| formula | space group | system | method | calculated Eg [eV] | experimental value |
|---|---|---|---|---|---|
| (111)-oriented CdO surface | Pm-3n | 3.6 Å film | DFT-LDA | 1.62 | bulk CdO (Fm-3m): optical gap = 2.1 eV (mostly optical values, may exceed electronic gap) |
| (0001)-oriented MoRu2 surface | P63/mmc | 19.6 Å film | HSE06 hybrid DFT | 0.00 | - |
| InGa3 | - | (100) slab, about 8 Å thick ({110} on the underlying tetragonal axes) | AM05 | 0.00 | - |
| (10-11)-oriented Ir3Sn4 surface | R-3m | 3.6 Å film | HISS | 0.00 | - |
| La5In3 | I4/mcm | - | vdW-DF-C09 | 0.00 | - |
| Ta2Nb4CN5 | C2/m | (100) surface, 16.9 Å film | HSE06 hybrid DFT | 0.00 | - |
| TiRh | Cmcm | - | HSE06 hybrid DFT | 0.00 | TiRh (phase not stated): band gap = 0 eV (a metal, no gap) |
| MoPt5Cu4 | P4/mmm | (101) surface, 10.9 Å film | HSE06 hybrid DFT | 0.00 | - |
| (100)-oriented SiGe surface | Pnnm | 11.1 Å film, hydrogen-capped | r2SCAN meta-GGA | 1.39 | Si0.5Ge0.5 (alloy, amorphous): optical gap = 1.43 eV (film, hydrogenated a-Si,Ge:H, about 50 at.% Ge, magnetron sputtered, Tauc plot) |
| Ga2BN3 | Imm2 | (100) surface, 7.4 Å film | HSE12s | 3.06 | - |
| (001)-oriented tetragonal YNbO4 surface | - | 8.2 Å film | HSE12 | 5.86 | bulk YNbO4 (C2/c): band gap = 4.4 eV (transmittance) |
| (010)-oriented In3Al2N2P3 surface | Imm2 | 3.8 Å film | HSE06 hybrid DFT | 1.25 | - |